{"formula": "trigonal TiMo₂WS₈", "sg": "P3m1", "xc": "PBE+D3(BJ)", "ΔE_f [eV/atom]": -1.1}
{"formula": "FeGaO3", "sg": "R32", "xc": "DFT-r2SCAN", "remark": "not the ground state", "net magnetic moment μ [μB/atom]": 1.0, "experimental value": "FeGaO3 (orthorhombic Pc2_1n, Pna21): saturation moment per atom 0.09 μB (ceramic, 5 K, vibrating sample magnetometry)"}
{"formula": "monoclinic Sn₅Si₃", "sg": "Cm", "case": "+2.25% shear strain between [010] and [001]", "xc": "optB88-vdW", "strain energy per atom [meV/atom]": 1.413, "stress in shear [GPa]": 0.679}
{"formula": "SnBiSbTe₄", "case": "nanosheet", "xc": "DFT-PBEsol", "IP [eV]": 5.0}